ZrIr2Zn in P4/mmm
functional: HSE12s
volume: 15.4 Å³ per atom

D022 NbNi₃
functional: LAK
volume: 12.8 Å³ per atom
experiment: volume 12.14 Å³/atom (diffraction)